WC run on rock-salt MgO, under uniaxial strain of -0.8% in the [110] direction finished: theoretical band gap = 4.7 eV; vs experimental value: unstrained MgO (Fm-3m): band gap 7.77 eV (reflectance)
r²SCAN run on AgZnGaS3 in Cm finished: wavenumber of the lowest-lying optical phonon at the Brillouin zone centre (negative if imaginary) = 44.89 cm-1
HISS run on NaSrRhF6 in P312, no. 149 finished: theoretical band gap = 6.1 eV
PBEsol run on Li2SrCaAs2 in P-3m1, no. 164 finished: bulk modulus B_0 = 45 GPa
DD-r²SCANH run on K2La2SSe3 in P3m1, no. 156 finished: theoretical band gap = 3.8 eV
LDA run on Ga3B4P7 in I-4m2, no. 119 finished: cell volume per atom = 15 Å3/atom
PBEsol run on SrPbO3 in R-3 finished: wavenumber of the lowest-lying optical phonon at the Brillouin zone centre (negative if imaginary) = 98.08 cm-1, ε_∞ (isotropic average) = 4.801, polarization-averaged long-wavelength refractive index = 2.191, birefringence n_∥ − n_⊥ relative to the optic axis = -0.209
r²SCAN run on WHfMo2S8 in P-6m2, no. 187 (remark: doubtful: it includes the strain energy of another functional's geometry) finished: ΔE_f = -1.1 eV per atom